DFT results

Nb2CGa MAX phase; SCAN; near-Fermi-level density of states (DOS, window half-width ≈ 0.2 eV) 0.419 states/eV per atom
MoPF (P-6m2, No. 187); MS2; near-Fermi-level density of states (DOS, window half-width ≈ 0.2 eV) 0.645 states/eV per atom; largest local spin magnetic moment μ_spin 0.000 μB
KSrWNbO6 (F-43m, No. 216), lattice fixed to that of KCaWNbO6; r²SCAN; near-Fermi-level density of states (DOS, window half-width ≈ 0.2 eV) 0.231 states/eV per atom
FeBr2 (iron dibromide), nanosheet; GGA-PBE; near-Fermi-level density of states (DOS, window half-width ≈ 0.2 eV) 0.845 states/eV per atom; spin polarization ratio near the Fermi energy -100 %; largest local spin magnetic moment μ_spin 3.462 μB
CoCuAl (F-43m), +1.5% biaxial strain in the (111) plane; GGA-PBE; near-Fermi-level density of states (DOS, window half-width ≈ 0.2 eV) 1.034 states/eV per atom; Fermi-surface average of v_F 2.565 10⁵ m/s; spin polarization ratio near the Fermi energy -44.37 %; largest local spin magnetic moment μ_spin 0.776 μB; energy relative to the unstrained structure 0.302 meV per atom; half-trace of the in-plane stress tensor (compression negative) 0.354 GPa
Sc2NiFeO6 (R3, No. 146); RPBE; near-Fermi-level density of states (DOS, window half-width ≈ 0.2 eV) 0.411 states/eV per atom; spin polarization ratio near the Fermi energy 99.82 %; largest local spin magnetic moment μ_spin 3.203 μB
CSi7 (Amm2, No. 38), +0.5% strain applied along the [010] axis; GGA-PBEsol; near-Fermi-level density of states (DOS, window half-width ≈ 0.2 eV) 0.111 states/eV per atom; energy relative to the unstrained structure 0.240 meV per atom; σ_uniaxial (tensile > 0) 0.873 GPa
Na2Ni2CS (P4mm, No. 99); GGA-PBE; near-Fermi-level density of states (DOS, window half-width ≈ 0.2 eV) 0.439 states/eV per atom
TaNbCo6 (P4/mmm, No. 123), -1% strain applied along the [100] axis; LDA; near-Fermi-level density of states (DOS, window half-width ≈ 0.2 eV) 0.988 states/eV per atom; energy relative to the unstrained structure 0.678 meV per atom; σ_uniaxial (tensile > 0) -2.254 GPa
ScVC2 (R-3m, No. 166); r2SCAN+rVV10; near-Fermi-level density of states (DOS, window half-width ≈ 0.2 eV) 0.190 states/eV per atom; Fermi-surface average of v_F 4.588 10⁵ m/s
WReSe4 (P-6m2), at 1 GPa; GGA-PBEsol; near-Fermi-level density of states (DOS, window half-width ≈ 0.2 eV) 0.540 states/eV per atom
WC-type NbN (P-6m2), +2.4% biaxial strain in the (10-10) plane, other dimensions held; GGA-PBE; near-Fermi-level density of states (DOS, window half-width ≈ 0.2 eV) 0.099 states/eV per atom
PtPdSi2 (Pmn21, No. 31), -3% equibiaxial strain in (001), other strain components zero; LDA; near-Fermi-level density of states (DOS, window half-width ≈ 0.2 eV) 0.226 states/eV per atom; energy relative to the unstrained structure 37.61 meV per atom; half-trace of the in-plane stress tensor (compression negative) -14.85 GPa
Ti4MoN5 (C2/m, No. 12), -2% equibiaxial strain in (001); LDA; near-Fermi-level density of states (DOS, window half-width ≈ 0.2 eV) 0.363 states/eV per atom
FeMn2Ni (P4/mmm, No. 123); LDA; near-Fermi-level density of states (DOS, window half-width ≈ 0.2 eV) 1.353 states/eV per atom; Fermi-surface average of v_F 2.705 10⁵ m/s; G_Hill 178.0 GPa; Young's modulus E in the Hill approximation 450.8 GPa; single-crystal elastic constant C11 475.5 GPa; single-crystal elastic constant C12 260.2 GPa
W2TiGeSi5 (I4mm, No. 107); GGA-PBE; near-Fermi-level density of states (DOS, window half-width ≈ 0.2 eV) 0.240 states/eV per atom
Au4AgIn2Sn (Pmm2, No. 25); r²SCAN; near-Fermi-level density of states (DOS, window half-width ≈ 0.2 eV) 0.322 states/eV per atom
Ag5PdSn2 (Pmm2, No. 25); AM05; near-Fermi-level density of states (DOS, window half-width ≈ 0.2 eV) 0.292 states/eV per atom
Mo2CoNi (P4/mmm, No. 123); GGA-PBEsol (remark: doubtful); near-Fermi-level density of states (DOS, window half-width ≈ 0.2 eV) 1.457 states/eV per atom; Fermi-surface average of v_F 2.555 10⁵ m/s
Na2Sn2O5 (P4/mmm, No. 123); r²SCAN (remark: doubtful); near-Fermi-level density of states (DOS, window half-width ≈ 0.2 eV) 0.023 states/eV per atom
Ni2InSb (Immm, No. 71); rSCAN; near-Fermi-level density of states (DOS, window half-width ≈ 0.2 eV) 0.515 states/eV per atom; Fermi-surface average of v_F 4.888 10⁵ m/s
marcasite-type chromium diantimonide; GGA-PBEsol (remark: not the ground state); near-Fermi-level density of states (DOS, window half-width ≈ 0.2 eV) 0.554 states/eV per atom; spin polarization ratio near the Fermi energy -92.56 %; largest local spin magnetic moment μ_spin 2.012 μB [lab value: ordered moment 1.9 μB (orthorhombic marcasite, for Cr, neutron diffraction)]
MoSiC2 (R3m, No. 160); LDA; near-Fermi-level density of states (DOS, window half-width ≈ 0.2 eV) 0.405 states/eV per atom; Fermi-surface average of v_F 3.058 10⁵ m/s
MnFe3 (C2/m), at 2 GPa; LDA; near-Fermi-level density of states (DOS, window half-width ≈ 0.2 eV) 1.610 states/eV per atom; Fermi-surface average of v_F 2.965 10⁵ m/s; largest local spin magnetic moment μ_spin 0.000 μB